{"compound": "InAlO3", "space_group": "Imma", "system": "at 9 GPa", "method": "LDA", "a-axis lattice constant [Å]": 5.135, "b [Å]": 7.290, "c-axis length [Å]": 4.975, "mass density [g/cm3]": 6.769, "mean distance to the closest neighbouring atom [Å]": 1.896, "In-site bond length averaged over the 12 nearest neighbours [Å]": 2.573}
{"compound": "In3PAsSb", "space_group": "#8", "system": "-3.6% biaxial strain in the (001) plane, other dimensions held", "method": "PBE", "elastic strain energy [meV per atom]": 29.60, "⟨σ∥⟩ (tension positive) [GPa]": -4.645}
{"compound": "Cs2ScInI6", "space_group": "#225", "method": "LDA", "remark": "doubtful: it includes the strain energy of another functional's geometry", "heat of formation [eV/atom]": -1.60}
{"compound": "hafnium(IV) sulfide", "space_group": "#186", "method": "SevenNet-l3i5+D3(BJ) (machine-learned potential)", "bulk modulus K [GPa]": 42, "experimental value": "HfS2 (P-3m1): bulk modulus = 31.9 GPa"}
{"compound": "Ge4SSe3", "space_group": "Pm", "system": "+1% uniaxial strain along [010]", "method": "HSE06@PBE", "calculated smallest direct gap [eV]": 1.499}
{"compound": "Li2MnO3", "space_group": "C2/m", "method": "LDA", "remark": "not the ground state; doubtful: it relaxed to a cell whose proportions differ from the given one's by over 8%", "volume per atom [Å³/atom]": 10.0, "experimental value": "Li2MnO3 (C2/c): volume = 8.30 Å³/atom (diffraction)"}
{"compound": "platinum(IV) selenide", "system": "2D sheet, +4.8% biaxial strain in its plane", "method": "PBE", "calculated Eg [eV]": 0.99}
{"compound": "Nb3W3Co6Pt", "space_group": "#8", "method": "r2SCAN", "DOS near EF (about ±0.4 eV) [states/eV per atom]": 0.965}
{"compound": "CuCoAl", "space_group": "#47", "method": "PBEsol", "remark": "without LO-TO splitting", "highest Γ-point phonon frequency [cm⁻¹]": 429}
{"compound": "SnGeSi2O8", "space_group": "P1", "system": "-0.8% uniaxial strain along [001]", "method": "PBE", "elastic strain energy [meV per atom]": 0.405, "tension-positive uniaxial stress [GPa]": -0.716}
{"compound": "cubic barium difluoride", "method": "PBE", "VRH shear modulus G [GPa]": 23.77, "Hill Young's modulus EH [GPa]": 62.16, "single-crystal elastic constant C11 [GPa]": 86.60, "single-crystal elastic constant C12 [GPa]": 37.38, "single-crystal elastic constant C44 [GPa]": 23.23, "experimental value": "shear modulus = 25 GPa (cubic, 293 K, polycrystal average from single-crystal data), Young's modulus = 66.8 GPa (298 K, Hill average of single-crystal elastic constants), C11 = 90 GPa (300 K), C12 = 41.57 GPa (single crystal, 298 K), C44 = 25.4 GPa (300 K)"}
{"compound": "K3ClBr2", "space_group": "#187", "system": "on the lattice of Tl3ClBr2", "method": "PBEsol", "remark": "without LO-TO splitting", "highest Γ-point phonon frequency [cm⁻¹]": 172}
{"compound": "BaMgSe2O7", "space_group": "#40", "method": "SevenNet-0+D3(BJ) (machine-learned potential)", "volume per atom [Å³/atom]": 13.4}
{"compound": "CrTiC2", "space_group": "#166", "method": "PBE", "remark": "doubtful", "volume per atom [Å³/atom]": 9.2}
{"compound": "B1 aluminium nitride", "method": "HSEsol", "calculated Eg [eV]": 6.04, "experimental value": "AlN (2H, P63mc): band gap = 6.2 eV (300 K)"}
{"compound": "spinel Y2CdS4", "system": "-0.5% biaxial strain in the (001) plane", "method": "PBEsol", "remark": "doubtful", "static dielectric constant κ": 14.3}
{"compound": "LaErPAs", "space_group": "#160", "method": "PBE", "heat of formation [eV/atom]": -1.51}
{"compound": "ordered In0.5Ga0.5Se", "space_group": "#164", "method": "PET-OMAD-S+D3(BJ) (machine-learned potential)", "VRH shear modulus G [GPa]": 18.29, "Hill Young's modulus EH [GPa]": 46.84, "single-crystal elastic constant C11 [GPa]": 77.00, "single-crystal elastic constant C12 [GPa]": 28.31, "single-crystal elastic constant C13 [GPa]": 15.97, "single-crystal elastic constant C33 [GPa]": 54.06}
{"compound": "ZrTa2C3", "space_group": "C2/m", "system": "+2.25% biaxial strain in the (001) plane, other dimensions held", "method": "MACE-MPA-0 (machine-learned potential)", "elastic strain energy [meV per atom]": 28.94, "⟨σ∥⟩ (tension positive) [GPa]": 16.73}
{"compound": "ordered AlAs0.25P0.75", "space_group": "#215", "method": "PBEsol", "calculated smallest direct gap [eV]": 1.150}
{"compound": "BaCaRuO4", "space_group": "#107", "method": "LDA", "remark": "doubtful: it includes the strain energy of another functional's geometry", "heat of formation [eV/atom]": -2.37}
{"compound": "AgCu2Sn", "space_group": "#225", "method": "PET-MAD-S 1.6 (machine-learned potential)", "bulk modulus K [GPa]": 104}
{"compound": "B11 ZrAg", "system": "-0.5% biaxial strain in the (100) plane", "method": "PET-OMAD-S (machine-learned potential)", "volume per atom [Å³/atom]": 19.3, "experimental value": "unstrained ZrAg (P4/nmm): volume = 19.85 Å³/atom (diffraction)"}
{"compound": "HfNb3O8", "space_group": "Pmmm", "system": "-0.8% biaxial strain in the (001) plane", "method": "MACE-MPA-0 (machine-learned potential)", "elastic strain energy [meV per atom]": 2.117, "⟨σ∥⟩ (tension positive) [GPa]": -3.451}